Simulation summary

compound; symmetry; case; functional; result; expt.
tetragonal rubidium copper telluride (RbCuTe); No. 129; -; GW (G0W0 from PBE); calculated smallest direct gap 0.691 eV; -
tetragonal tantalum niobium nitride (TaNbN); No. 129; -; DFT-PBEsol; "lattice constant a 3.122 Å; lattice constant c 7.911 Å; density 12.39 g/cm³; mean distance to the nearest neighbour 2.202 Å; shortest distance from Nb to its first shell of neighbours 2.206 Å; longest distance from Nb to its first shell of neighbours 2.206 Å"; -
rhombohedral scandium gallium aluminum oxide (ScGa2AlO6); No. 146; -1.5% (0001) biaxial strain; HSEsol; calculated smallest direct gap 5.644 eV; -
rock-salt YN; Fm-3m; -; DFT (LDA); volume 14.0 Å³/atom; volume = 14.50 Å³/atom (diffraction)
alpha-alane; -; -2.4% (0001) biaxial strain; DFT-PBE; "energy relative to the unstrained cell 1.608 meV/atom; mean in-plane stress, positive in tension -1.353 GPa"; -
La2RuAl8; P4/mmm; -; MACE-MPA-0 (machine-learned potential); bulk modulus 80 GPa; -
omeiite (OsAs2); Pnnm; +1% biaxial strain in the (010) plane; DFT-PBEsol; mean electron mass 0.30 m_e; -
CrOsO6; P4/mbm; +1% biaxial strain in the (001) plane; LAK; density of states within about 0.4 eV of the Fermi level 0.433 states/eV per atom; -